Crystal & Space group & Theory & Volume [Å³/atom] & measured \\
\hline
BaSc$_{2}$S$_{4}$ & #62 & r2SCAN meta-GGA & 22.9 & - \\
Li$_{3}$Cd$_{3}$Sn & #166 & r2SCAN meta-GGA & 19.3 & - \\
Cu2MgSiS4 & Pmn21 & r2SCAN meta-GGA & 18.6 & volume 18.83 Å³/atom (293 K, diffraction) \\
Ca$_{2}$Pt$_{7}$ZnP$_{3}$ & #119 & r2SCAN meta-GGA & 16.6 & - \\
Ga$_{7}$AlO$_{12}$ & #2 & r2SCAN meta-GGA & 10.3 & - \\
Mg$_{3}$Pt$_{3}$Zn$_{2}$ & #71 & r2SCAN meta-GGA & 15.2 & - \\
Co$_{2}$CuGe$_{2}$ & #62 & r2SCAN meta-GGA & 12.8 & - \\
LiSbS & #129 & HSE06+D3 & 21.3 & - \\
Co$_{2}$Nb$_{4}$Te$_{13}$ & #12 & r2SCAN+rVV10 & 27.3 & - \\
PbAl$_{2}$O$_{4}$ & #40 & r2SCAN meta-GGA & 14.2 & volume 14.14 Å³/atom (diffraction) \\
Sc$_{4}$Sb$_{3}$Se & #166 & r2SCAN+rVV10 & 23.9 & - \\
Zn$_{2}$Al$_{2}$O$_{5}$ & #160 & r2SCAN meta-GGA & 10.2 & - \\